First-principles data

[PBE+D3(BJ)] β-Sn (space group I4_1/amd), at a pressure of 1.5 GPa: volume = 27.0 Å³/atom; vs expt.: Sn (I41/amd) at ambient pressure: volume = 27.06 Å³/atom (298 K, diffraction)